First-principles data

| formula | space group | system | functional | remark | result | measured |
|---|---|---|---|---|---|---|
| GeSi<sub>5</sub> | #157 | at the lattice parameters of SnSi<sub>5</sub> | DFT-PBE | - | calculated band gap 0.52 eV | - |
| Ag<sub>4</sub>Ge<sub>2</sub>Zr<sub>3</sub> | #189 | (0001) biaxial strain, ε<sub>∥</sub> = -3%, ε<sub>⊥</sub> = 0 | DFT-PBE | - | mean distance to the nearest neighbour 2.657 Å; shortest distance from Ge to its first shell of neighbours 2.549 Å; longest distance from Ge to its first shell of neighbours 2.863 Å | - |
| Li<sub>3</sub>Mn<sub>3</sub>O<sub>8</sub>Sb | #12 | - | DFT-PBEsol | - | lattice constant a 10.26 Å; lattice constant b 6.143 Å; lattice constant c 6.062 Å; density 4.619 g/cm³; mean distance to the nearest neighbour 1.987 Å; β of the conventional cell 125.0 ° | - |
| Hf<sub>2</sub>O<sub>8</sub>VZr | #65 | - | vdW-DF | - | net moment 0.08 μB per atom | - |
| PSe<sub>3</sub>Sr | #14 | (001)-plane biaxial strain: -0.75% | HSE06@PBE | - | calculated band gap 3.08 eV | - |
| Ti2TaNbN4 | R3m | - | PET-OMAD-S (machine-learned potential) | - | energy of formation -1.56 eV per atom | - |
| smithsonite (zinc carbonate) | #167 | (0001)-plane biaxial strain: +0.75% | DFT-PBEsol | - | lattice constant a 4.700 Å; lattice constant c 14.77 Å; density 4.422 g/cm³; mean distance to the nearest neighbour 1.459 Å; shortest distance from Zn to its first shell of neighbours 2.114 Å; longest distance from Zn to its first shell of neighbours 2.114 Å | unstrained ZnCO3 (smithsonite, R-3c): a = 4.66, c = 14.99 Å, density 4.3 g/cm³ (single crystal, specific gravity) |
| hexagonal cadmium telluride | - | -0.5% [0001] uniaxial strain | GLLB-SC | - | calculated band gap 1.29 eV | CdTe (P63mc): band gap 1.47 eV (film, UV-Vis absorption) |
| zinc-blende ZnS | F-43m | - | PBEsol+U | - | shear modulus (Hill average) 36.73 GPa; Young's modulus (Hill average) 95.48 GPa; elastic constant C11 109.4 GPa; elastic constant C12 64.47 GPa; elastic constant C44 51.07 GPa | shear modulus 30.9 GPa (isotropic average of measured elastic constants), Young's modulus 75 GPa (zincblende), C11 98.1 GPa (zinc blende), C12 65.3 GPa (cubic, 293 K), C44 46.2 GPa (cubic ZnS structure) |
| ClGePSn | - | 2D slab, in-plane ε<sub>xx</sub> = ε<sub>yy</sub> = +2.25% | DFT-PBE | - | calculated band gap 1.21 eV | - |
| Cs4PCl | P-6m2 | - | DFT-PBE | - | volume 45.4 Å³ per atom | - |
| KO<sub>6</sub>ScTi<sub>2</sub> | #121 | - | DFT-PBEsol | - | lattice constant a 5.287 Å; lattice constant c 7.796 Å; density 4.202 g/cm³; mean distance to the nearest neighbour 2.040 Å; shortest distance from O to its first shell of neighbours 1.949 Å; longest distance from O to its first shell of neighbours 2.135 Å | - |
| C<sub>2</sub>SiTa | #156 | (0001)-plane biaxial strain: -1.2% | DFT-PBEsol | - | calculated band gap 0.00 eV | - |
| chromium nitride | #139 | +2% [001] uniaxial strain | SevenNet-l3i5 (machine-learned potential) | - | volume 9.0 Å³ per atom | unstrained CrN (Fm-3m): volume 8.92 Å³/atom (diffraction) |
| MoO<sub>15</sub>Sr<sub>5</sub>V<sub>4</sub> | #12 | - | PBE+U | - | volume 12.4 Å³ per atom | - |
| C<sub>2</sub>VW | #25 | - | PET-MAD-S 1.6 (machine-learned potential) | - | volume 9.9 Å³ per atom | - |
| Ge<sub>3</sub>Si | #115 | - | DFT-PBE | - | volume 23.0 Å³ per atom | - |
| GaInSe<sub>2</sub> | #160 | at 4 GPa | PBEsol+D3(BJ) | - | calculated band gap 0.43 eV | - |
| Ge<sub>4</sub>N<sub>8</sub>SiSn | #160 | - | DFT-PBEsol | - | transverse speed of sound in a polycrystal 4.800 km/s; elastic Debye temperature 730.0 K | - |
| vanadyl molybdate | #107 | at the lattice parameters of HfMoO<sub>5</sub> | DFT-PBEsol | - | density of states within about 0.2 eV of the Fermi level 0.386 states/eV per atom | - |
| MoS<sub>4</sub>W | - | 2D slab, ε<sub>yy</sub> = +3%, other strain components zero, y in-plane and ⊥ shortest lattice vector | DFT-HSE06 | - | electron affinity 4.11 eV | - |
| O<sub>10</sub>Ta<sub>3</sub>V | #6 | at 2.5 GPa | revPBE+D3(BJ)-ATM | - | calculated band gap 1.52 eV | - |
| MgCr2O4 | I41/amd | - | DFT-PBEsol | - | lattice constant a 5.927 Å; lattice constant c 8.106 Å; density 4.486 g/cm³; mean distance to the nearest neighbour 1.965 Å | a = 5.892, c = 8.317 Å (diffraction); MgCr2O4 (magnesiochromite, Fd-3m): density 4.415 g/cm³ (X-ray density) |
| zinc arsenide | #137 | - | DFT-PBE | without LO-TO splitting | top optical phonon 244 cm⁻¹ | Zn3As2 (P42/nmc): highest zone-centre phonon 254.5 cm⁻¹ (nanostructure, film, 12 K, micro-Raman) |